Experimentally, Zn(OH)2 (P212121) has a volume of 10.65 Å³/atom (5 K, diffraction).
Q: What does r²SCAN+rVV10 give for wülfingite (zinc hydroxide)?
A: The cell volume per atom is 10.3 Å³/atom.

Task: estimate the RPBE result for La2H3Se in P-3m1 (compare: mixture).
Answer: GGA-RPBE energy gap 0.00 eV